Calculated properties

With HISS, we obtain for VFe4AlSi2 in R-3m (-1.5% biaxial strain in the (10-10) plane) a calculated E_gap of 1.7 eV.
Calculations on InScY in P4/nmm with PET-OMAD-S (machine-learned potential) yield a volume of 26 Å³/atom.
Calculations on InCuSn2 in P4/mmm (on the lattice of Ag2CuIn) with r2SCAN yield a ρ × λ parallel to the c axis of 6.609 10⁻¹⁶ Ω m².
With BEEF-vdW, we obtain for Zn3Ni2CoZr3 in P-62m a N(E) within ~0.2 eV of E_F of 0.856 states/eV per atom, a spin polarisation near the Fermi level of -2.89 % and a maximum site-projected spin moment of 0.521 μB.
Calculations on SnAgZr4C2 in P-6m2 with MACE-MPA-0 (machine-learned potential) yield a bulk modulus K of 133 GPa.
With r2SCAN, we obtain for ZrAuGa in F-43m a cell parameter a of 6.264 Å, a crystal density of 9.673 g/cm³, a mean NN distance of 2.712 Å and a minimum pair distance r_min around Au sites of 2.712 Å.
With r2SCAN, we obtain for KCuC2 in P4/mmm a calculated E_gap of 1.8 eV.
With r2SCAN, we obtain for CrTa5 in C2/m (+2% uniaxial strain along [001]) a cell parameter a of 10.25 Å, a b of 3.177 Å, a lattice constant c of 6.658 Å, a crystal density of 15.48 g/cm³, a mean NN distance of 2.728 Å and a shortest Ta–neighbor distance in the first coordination shell of 2.688 Å.
With AM05, we obtain for Cs2Fr3HBr4 in C2/m (remark: doubtful: it includes the strain energy of another functional's geometry) an E_f of -1.4 eV/atom.
With HLE16, we obtain for Ga2Al2As3Bi in Fmm2 an average electron effective mass of 0.04 m_0.
Calculations on A15 IrMo3 (+2% uniaxial strain along [111], other dimensions held) with HSE12 yield a min. optical phonon freq. at Γ (imag. as negative) of 58.26 1/cm.
With HISS, we obtain for ordered ScSi1.5Ge0.5 in R-3m a N(E) within ~0.2 eV of E_F of 0.576 states/eV per atom.
With RS-DDH, we obtain for ordered Cd0.5Zn0.5Te in Pmm2 (+2% biaxial strain in the (001) plane) a calculated E_gap of 1.6 eV.
Calculations on InAuNi in Imma with AM05 yield a N(E) within ~0.2 eV of E_F of 0.457 states/eV per atom.
Calculations on trigonal silver fulminate (AgNCO) (at 8 GPa) with HSE06 yield a volume of 14 Å³/atom. Measurements on AgNCO (R-3) at ambient pressure find a volume of 16.27 Å³/atom (diffraction).
Calculations on LaBa3O4 in C2/m with SOGGA yield an E_f of -2.7 eV/atom.
With SOGGA, we obtain for Ta2AuAl in I4/mmm a volume of 16 Å³/atom.
Calculations on AlAg4 in Cmmm with r²SCAN+D4+SOC yield an E_f of 0.1 eV/atom.
With HSE06, we obtain for NiCo2Si3P6 in C2 a volume of 16 Å³/atom.
With r2SCAN, we obtain for SnNi2Zr2 in Cmmm a Debye temperature from elastic constants of 355.3 K.
With PET-OMat-S (machine-learned potential), we obtain for LaGaSe2 in Pmc21 a bulk modulus K of 56 GPa.
Calculations on ZnPt5 in C2/m with r²SCAN+SOC yield a N(E) within ~0.2 eV of E_F of 0.871 states/eV per atom.
Calculations on Sn2ZrS5Se in P3m1 (+0.8% biaxial strain in the (0001) plane) with LDA yield a volume of 22 Å³/atom.
With r²SCAN+D3(BJ), we obtain for Ga2CaSiN4 in I-42m (at 6 GPa) a static ε_r of 11.